## sodium trifluorostannate (NaSnF3) (R-3, no. 148)
r²SCAN+rVV10 results
formation energy: -2.65 eV/atom

## water ice X
r2SCAN meta-GGA results
density: 2.45 g/cm³
energy above competing phases: 305 meV/atom
cohesive energy: 3.24 eV/atom
expt.: H2O (hexagonal, P63/mmc): cohesive energy = 3.3365 eV per atom (0 K); H2O (ice, P63/mmc): density = 916.7 kg/m³, or 0.9167 g/cm³ (273 K)

## marcasite FeS2 (Pnnm)
r²SCAN+rVV10 results
bulk modulus: 161 GPa
shear modulus: 139 GPa
Young's modulus: 324 GPa
expt.: bulk modulus = 146.5 GPa (marcasite, 298 K, DAC XRD compression); FeS2 (pyrite, Pa-3): shear modulus = 132.5 GPa (isotropic polycrystalline average), Young's modulus = 286.8 GPa (298 K, average value)

## Σ7(21-30) ruthenium bicrystal with Ta solute at the interface
Our DFT code (PBE) results
segregation energy: -1.12 eV per solute
embrittling potency: -0.391 eV per solute
segregation energy of the least bound solute: -1.12 eV
boundary expansion: 0.817 Å

## NiTaNbSe6 (R3m, no. 160)
r²SCAN+rVV10 results
volume: 21.2 Å³/atom

## Er2Pt (Fm-3m)
r2SCAN meta-GGA results
volume: 25.8 Å³/atom
expt.: Er2Pt (Pnma): volume = 23.92 Å³/atom (diffraction)

## CeTa3 (221) (Pm-3m, no. 221), another cut of the same face
GGA-PBE results
remark: perhaps lowered by a distortion
surface energy: 1.13 J/m2

## GaIn3Sb4 under −0.7% strain
VASP (mBJ) results
radiative coefficient B: 0.220 10⁻¹⁰ cm³/s
log10 of the direct hole Auger coefficient Cp: -26.20 cm⁶/s
height of the lowest X or L valley: 0.290 eV

## RbKBi2O6 (R-3, no. 148)
r2SCAN meta-GGA results
density: 5.98 g/cm³
energy above competing phases: 0 meV/atom
cohesive energy: 3.60 eV/atom

## Li2MgCl4 (Fd-3m, no. 227)
a hybrid's calculation of manganese's light (HSE06 ΔSCF on r²SCAN+U's structure, scaled to measurement) results
energy of Mn²⁺'s emission: 2.39 eV

## BAs with 40% BP, doped with 10^19.7 cm⁻³ Be and 10^18.8 cm⁻³ S, grown at 900 °C with anion share 0.2
VASP (PBEsol) results
log10 of the holes per cm³: 19.64
acceptor level: 0.0556 eV
log10 of the solubility per cm³: 14.97
supersaturation: 0.447 eV

## Ba2ThP2 (P-3m1)
r²SCAN+rVV10 results
formation energy: -1.27 eV/atom

## Zn3S2F2 (I-4m2, no. 119), start: r²SCAN
GW (G0W0 from r²SCAN) results
calculated band gap: 4.24 eV

## GeO2, doped with 10^15 cm⁻³ Ga, grown at 1300 °C with anion share 1 and 10^0 bar of hydrogen, annealed at 1300 °C
VASP (PBEsol with hybrid band edges) results
remark: hydrogen from H2 or its compound with the anion, whichever gives it the lower chemical potential
acceptor level: 0.178 eV

## BaPt3 (0001) (R-3m, no. 166)
r2SCAN meta-GGA results
work function: 2.27 eV

## Ca3Y3Pd7 (R3, no. 146)
r2SCAN meta-GGA results
density: 6.61 g/cm³
energy above competing phases: 41 meV/atom
cohesive energy: 4.41 eV/atom
states at Fermi level: 0.28 per eV per atom

## LaAcTh4 (P-3m1, no. 164)
r²SCAN+rVV10 results
volume: 33.7 Å³/atom

## ThUPt4 (P4/nmm, no. 129)
r2SCAN meta-GGA results
largest atomic moment: 1.84 μB
magnetisation: 0.00 T
size of the spin polarisation at Fermi level: 0.0 %
lead of parallel spins over the best other order: -223 meV per magnetic atom

## DyBi3O6 (R-3, no. 148)
HSE06 hybrid DFT results
remark: 4f levels left out
calculated least direct gap: 3.61 eV

## LiSr2Pt (Fm-3m, no. 225)
r2SCAN meta-GGA results
net magnetic moment: 0.00 μB/atom

## NaLi4H5 (R-3m, no. 166)
r2SCAN meta-GGA results
net magnetic moment: 0.00 μB/atom

## Pt5Au (001) (C2/m, no. 12)
PET-MAD (on structures that it relaxed, not DFT) results
barrier to splitting gaseous H2O by a learned potential, which relaxed the structures: 0.36 eV
barrier to splitting adsorbed H2O by a learned potential, which relaxed the structures: 0.96 eV

## Mg2CuAs2 (P3m1)
r2SCAN meta-GGA results
volume: 19.1 Å³/atom

## NaLaSe2 (R-3m, no. 166)
r²SCAN+rVV10 results
formation energy: -2.01 eV/atom